First-principles data

r²SCAN gives GaPt₄Si (P4/mmm) a volume of 16 Å3/atom.
r2SCAN+rVV10 gives Cs₂S₂SeSn (C2/m) a volume of 37 Å3/atom.
r²SCAN predicts that AsHfOs (P-62m) has a volume of 16 Å3/atom.
r²SCAN predicts that BaCa₄Mg₂ (Cmmm) has a volume of 42 Å3/atom.
r²SCAN gives LaY5Al6 (Immm) a volume of 24 Å3/atom.
r²SCAN predicts that Al₄LaNi (Cmcm) has a volume of 18 Å3/atom.
r2SCAN+rVV10 predicts that AlAuS₂ (Ibam) has a volume of 21 Å3/atom.
r²SCAN predicts that Al3Np(BO3)4 (C2) has a volume of 9 Å3/atom.
r2SCAN+U predicts that CuF₆ScTl (C2) has a volume of 17 Å3/atom.
Experiment gives Cs2In3 (I-4m2) a volume of 39.42 Å³/atom (diffraction). r²SCAN predicts that Cs2In3 (I4/mmm) has a volume of 41 Å3/atom.
r²SCAN predicts that Sc6Ir5Ge (Immm) has a volume of 17 Å3/atom.
r2SCAN+rVV10 gives I₄K₃Tl (I4/mmm) a volume of 43 Å3/atom.